Within PBE, rhombohedral V6Ag6Zn (space group R-3m, no. 166) is found to have an atomic volume of 16.9 Å³ per atom.
B2 CoFe (space group Pm-3m) (+0.8% uniaxial strain along [001]) was studied in MEAM (force field), where its atomic volume equals 11.7 Å³ per atom. As measured, unstrained CoFe (Pm-3m) has a volume of 11.66 Å³/atom (diffraction).
orthorhombic SnSi3C2Ge2 (space group Pmm2, no. 25) (+1% biaxial strain parallel to (001)) was studied in PBEsol, where its atomic volume equals 16.8 Å³ per atom.
Within MACE-MPA-0 (machine-learned potential), orthorhombic PdNiGe2 (space group Pmn21, no. 31) is found to have an atomic volume of 15.2 Å³ per atom.